Computed values

| formula | symmetry | system | method | result | experiment |
|---|---|---|---|---|---|
| EuZrSiO5 | C2/c, monoclinic | - | HSE06 | calculated band gap 2.18 eV | - |
| MoNi | P4/mmm | - | r²SCAN | calculated band gap 0.00 eV | - |
| KMnVO4 | P321, trigonal | - | r2SCAN+U | magnetic moment per atom 0.00 Bohr magnetons per atom | - |
| BaZrN2 | R-3m, rhombohedral | spin polarisation off | r²SCAN | E_f -1.34 eV atom⁻¹ | - |
| calcium yttrium aluminate | Aem2, orthorhombic | - | r²SCAN | atomic volume 11.2 A^3/atom | - |
| lanthanum gadolinium oxide | P-3m1, trigonal | - | r²SCAN | magnetic moment per atom 0.00 Bohr magnetons per atom | - |
| hambergite (Be2(BO3)(OH)) | - | - | r2SCAN+rVV10 | atomic volume 8.1 A^3/atom | volume = 8.26 Å³/atom (diffraction) |
| CsNaMnI4 | I222 | - | r2SCAN+U+rVV10 | volumetric mass density 3.82 g/cm^3; ΔE vs. competing phases 58 meV atom⁻¹ | - |
| Cs2HgCdCl6 | Fm-3m | - | r2SCAN+rVV10 | magnetic moment per atom 0.00 Bohr magnetons per atom | - |
| RbCo2F6 | P4_2/mmc, tetragonal | - | r2SCAN+U | volumetric mass density 4.15 g/cm^3 | - |
| Rb2KMoF6 | Fm-3m, cubic | gap: HSE06, wavelength: 589, thickness: 500 | r2SCAN with independent particles and HSE06's gap, at long wavelengths | long-wavelength refractive index (IPA) 1.47; independent-particle birefringence Δn in the long-wavelength limit 0.000 | - |
| C3PN3 | R3m | - | r2SCAN+D4 | volumetric mass density 1.12 g/cm^3; ΔE vs. competing phases 840 meV atom⁻¹ | - |